Computed values

| Crystal | Space group | System | Functional | Remark | Result | measured |
|---|---|---|---|---|---|---|
| Rb2TeI6 | Fm-3m | - | PBE0 | - | calculated band gap 2.55 eV | Rb2TeI6 (P4/mnc): optical gap = 1.46 eV (300 K, diffuse reflectance) |
| Zn₂Mo₃O₈ | P6₃mc | - | PBE+D3 | - | calculated smallest valence-to-conduction band separation at the same k-point 1.70 eV | smallest direct gap = 1.9 eV (single crystal, photoelectrochemical photocurrent spectrum) |
| Eu3S4 | I-43d | - | r2SCANh | - | calculated band gap 0.00 eV | optical gap = 1.7 eV (Th3P4 type, optical absorption edge) |
| PtSe2 | P-3m1 | - | DFT-PBE | it relaxed far from the starting structure | ΔEf -0.40 eV/atom | - |
| B3 AlAs | - | - | r2SCANh | - | bulk modulus 78 GPa | bulk modulus = 77.9 GPa (zincblende) |
| γ-CuI | F-43m | - | DFT-PBE | - | calculated band gap 1.11 eV | band gap = 2.95 eV (298 K) |
| chalcopyrite TlCuSe₂ | - | with r2SCAN cell and atomic positions | HSE06 with spin-orbit coupling | - | calculated band gap 0.00 eV | - |
| γ-Si₃N₄ | Fd-3m | - | vdW-DF2 | - | calculated smallest valence-to-conduction band separation at the same k-point 3.53 eV | band gap = 4.8 eV (cubic spinel, powder, soft X-ray absorption and emission spectroscopy) |
| Co₂MnGe | Fm-3m | - | BEEF-vdW | - | ΔEf -0.24 eV/atom | formation enthalpy = -127 kJ/mol (give or take 0.031, at 298 K, by direct synthesis calorimetry) |
| Rb2AgVS4 | Fddd | on the r2SCAN+rVV10 structure | CAM-B3LYP | - | calculated band gap 5.11 eV | - |
| monoclinic Ga₂Se₃ | - | - | BEEF-vdW | - | cell volume per atom 26.7 A^3/atom | volume = 24.56 Å³/atom (diffraction) |
| YbAgGe | P-62m | - | revPBE | - | net spin moment 0.00 μB per atom | - |
| half-Heusler ZrNiSn | F-43m | - | vdW-DF3-opt2 | - | shear modulus of a randomly oriented polycrystal 75.5 GPa; effective isotropic Young modulus Y 189 GPa; ν (polycrystalline) 0.255; elastic tensor component C11 246 GPa; elastic tensor component C12 70.7 GPa; elastic tensor component C13 70.7 GPa | shear modulus = 75.1 GPa (half-Heusler, isotropic polycrystal, printed as c44, RUS), Young's modulus = 214 GPa (half-Heusler, polycrystal, RUS), Poisson's ratio = 0.249 (half-Heusler, polycrystal, RUS) |
| B1 SrO | - | with r2SCAN cell and atomic positions | G₀W₀@r2SCAN | - | calculated band gap 5.61 eV | band gap = 6.0 eV |
| Heusler Ni₂VSn | Fm-3m | - | RPBE | - | cell parameter a 6.117 angstrom | a = 6.04 Å (L2_1) |
| alpha-Mn₃O₄ | - | - | B3LYP, Reuss's bound, as under hydrostatic pressure | - | bulk modulus 123 GPa | bulk modulus = 132.6 GPa (synchrotron X-ray diffraction to 7.2 GPa) |